DFT results

HSE06+D3(BJ) predicts that SiS2F5 (C2/m, monoclinic) (at the lattice parameters of SiSe2F5) has a theoretical band gap of 0.00 eV.
HSE gives Heusler MnCo2Ge (at p = 5 GPa) a lowest optical phonon at the zone centre (negative if imaginary) of 226.1 cm⁻¹.
LDA+U predicts that CuSiO3 (Pmma) (+3% uniaxial strain along [010]) (remark: not the ground state) has a net magnetic moment of 0.20 μB per atom.
PET-MAD-S 1.6 (machine-learned potential) gives Sc2HfZn (P4/mmm, tetragonal) a formation energy of -0.18 eV per atom.
vdW-DF-C09 predicts that In3GaAl2P6 (P3m1, trigonal) has a theoretical smallest direct gap of 0.894 eV.
SevenNet-l3i5 (machine-learned potential) predicts that Nb4InC2Te (P-6m2, hexagonal) has an elastic constant C44 of 44.76 GPa, a Poisson's ratio (Hill average) of 0.336, a longitudinal speed of sound in a polycrystal of 5.015 km/s, a transverse speed of sound in a polycrystal of 2.494 km/s and an elastic Debye temperature of 327.5 K.
rVV10 gives HSbS2 (C2/m, monoclinic) ((010) in-plane biaxial strain of +2.4%, no out-of-plane cell relaxation) a lowest optical phonon at the zone centre (negative if imaginary) of -28.32 cm⁻¹.
HSE gives SnPb3SSe2Te (Pmm2, orthorhombic) a volume of 29.8 Å³ per atom.
r²SCAN predicts that ZrTiMoCu (F-43m, cubic) has an electron-phonon coupling constant λ of 0.389 and an electrons' mean free path at 300 K of 4.951 nm.
HSE gives AuCuGa2O4 (P-6m2, hexagonal) a theoretical band gap of 1.45 eV.
HSE12 predicts that aluminum vanadate (AlVO4) (C2/m, monoclinic) has a bulk modulus of 169 GPa.
In experiments on FeB (Pnma), the volume is 8.23 Å³/atom (300 K, diffraction). HSE gives FeB (Cmcm) (remark: doubtful: the run may have ended in a false, metastable or unconverged electronic or spin state) a volume of 8.5 Å³ per atom.
PET-OMAD-S (machine-learned potential) gives CaPtCu4 (P-6m2, hexagonal) a volume of 15.1 Å³ per atom.
HSE predicts that TaRuNiCu (Pmmm, orthorhombic) (under biaxial strain of -0.8% in the (001) plane) has a volume of 13.1 Å³ per atom.
WC predicts that YCuZn4 (R3m, rhombohedral) has a density of states within about 0.2 eV of the Fermi level of 0.489 states/eV per atom.
r²SCAN predicts that CdGaAlSTe3 (P1) has a formation energy of -0.63 eV per atom.